HSE gives a sheet of C (+1% uniaxial strain in its plane, at right angles to a shortest lattice vector) (remark: doubtful) a work function of 4.33 eV.

LDA predicts that MnCdO2 (No. 166) (external pressure of 15 GPa) has a magnetic moment of 1.24 Bohr magnetons per atom.

SCAN gives monoclinic zirconium molybdate (No. 15) a theoretical lowest direct band-gap energy E_dir of 3.280 eV.

HSE gives a sheet of ZrSnS2Se2 (-1.5% biaxial strain in its plane) a theoretical band gap of 0.33 eV.

CHGNet 0.3.0 (machine-learned potential) predicts that NiPdGeSi (No. 31) (biaxially strained by -0.8% in the (001) plane) has an atomic volume of 14.4 Å^3/atom.

GGA-PBEsol predicts that GaIn2Sb3 (No. 44) (under uniaxial strain of +0.8% in the [010] direction) has a largest Sb–ligand distance in the first coordination shell of 2.818 Å and an average Poisson strain of -0.215 %.

LDA gives CsCl-type CoSi (Pm-3m) (+1.2% biaxial strain in the (111) plane) a density of states within about 0.2 eV of the Fermi energy of 0.877 states/eV per atom, a mean magnitude of the group velocity on the Fermi surface of 2.490 10⁵ m/s, a spin polarization ratio near the Fermi energy of -53.60 %, a maximum spin magnetic moment on a single atom of 0.472 Bohr magnetons, an energy relative to the unstrained structure of 2.929 meV atom⁻¹ and a ⟨σ∥⟩ (tension positive) of 3.756 GPa.

GGA-PBEsol gives CaPb2Zr3O9 (P4mm) (-1% biaxial strain in the (001) plane) an energy relative to the unstrained structure of 1.760 meV atom⁻¹ and a ⟨σ∥⟩ (tension positive) of -1.892 GPa.

BLYP gives TiIn2SrO6 (No. 155) (remark: doubtful) a hole conductivity effective mass (directional harmonic mean) of 2.241 m_e.

SevenNet-l3i5 (machine-learned potential) predicts that V2Ti2HfN5 (No. 160) (biaxially strained by -1.6% in the (0001) plane) has an atomic volume of 9.6 Å^3/atom.

r²SCAN predicts that AgW (No. 65) has an E_f of 0.72 eV per atom.

PBE+SOC gives galena (lead sulfide) (external pressure of 1.5 GPa) (remark: doubtful: the gap is so narrow that the bands may be crossed or inverted) a theoretical lowest direct band-gap energy E_dir of 0.134 eV. When PbS (rocksalt, Fm-3m) at ambient pressure is measured, the smallest direct gap is 0.41 eV (300 K).

HSE predicts that a sheet of GeSSe (remark: doubtful) has an electron affinity χ of 5.74 eV.

GGA-PBEsol predicts that NiPtGeSi (No. 6) (biaxially strained by +2% in the (100) plane) has a density of states within about 0.2 eV of the Fermi energy of 0.296 states/eV per atom, an energy relative to the unstrained structure of 8.075 meV atom⁻¹ and a ⟨σ∥⟩ (tension positive) of 4.499 GPa.

HSE06@PBE predicts that MgCd2STe2 (Imm2) (+3% biaxial strain in the (100) plane) has a theoretical lowest direct band-gap energy E_dir of 1.204 eV.

rev-vdW-DF2 gives Cd4S2SeTe (Pmm2) a density of states within about 0.2 eV of the Fermi energy of 0.164 states/eV per atom.

GGA-PBEsol predicts that Sr2PbSnO6 (I4/m) has a conduction-band effective mass of 0.27 m_e.

r2SCAN+rVV10 gives BiSbTe3 (No. 10) (uniaxial ε_[010] = +3%, ε⊥ = 0) a theoretical lowest direct band-gap energy E_dir of 0.261 eV.

GGA-PBEsol gives Si8C7Ge (Pm) (remark: doubtful: it includes the strain energy of another functional's geometry) an E_f of -0.01 eV per atom.

HSE06@PBE gives BN (Fmm2) (-2% uniaxial strain along [001]) a theoretical lowest direct band-gap energy E_dir of 5.985 eV. Experiment gives BN (hexagonal (layered), P63/mmc) a smallest direct gap of 6.42 eV (film, 300 K, photocurrent excitation spectroscopy).

GGA-PBE predicts that ZrAl8 (I4/mmm) has an atomic volume of 17.1 Å^3/atom.

PET-OMat-S (machine-learned potential) gives TiPbCu2O4 (No. 119) an atomic volume of 13.2 Å^3/atom.

r²SCAN gives Ti2SSe3 (P3m1) a theoretical band gap of 0.00 eV.

GGA-PBE gives Au3CuSn2 (Immm) (remark: doubtful: it relaxed to a cell whose proportions differ from the given one's by over 8%) an E_f of -0.06 eV per atom.

LDA predicts that SnTiSr2O6 (No. 99) (biaxially strained by +0.75% in the (001) plane) has an atomic volume of 12.4 Å^3/atom.

r2SCAN+rVV10 predicts that ScNbSn4 (I422) has a density of states within about 0.2 eV of the Fermi energy of 0.649 states/eV per atom.

GGA-PBE gives Y2CN (No. 166) a ρ of 5.418 g/cm³, a mean nearest-neighbour distance of 2.483 Å, a lattice constant a of 3.501 Å, a lattice constant c of 17.66 Å and a mean Y-site bond distance (CN = 6) of 2.501 Å.

PBE+U predicts that VTi2KF10 (No. 43) has a maximum spin magnetic moment on a single atom of 2.690 Bohr magnetons.

GGA-PBE predicts that GeSi2C3 (P3m1) (remark: doubtful: it includes the strain energy of another functional's geometry) has an E_f of -0.03 eV per atom.

PET-OMAD-S (machine-learned potential) predicts that W2C (ditungsten carbide) (No. 58) has an atomic volume of 12.3 Å^3/atom.

r²SCAN gives SnPdCuAg (No. 160) a density of states within about 0.2 eV of the Fermi energy of 0.314 states/eV per atom.

GGA-PBEsol gives Ca2AgSn (Amm2) (-2.4% uniaxial strain along [001]) (remark: doubtful) an energy relative to the unstrained structure of 3.004 meV atom⁻¹.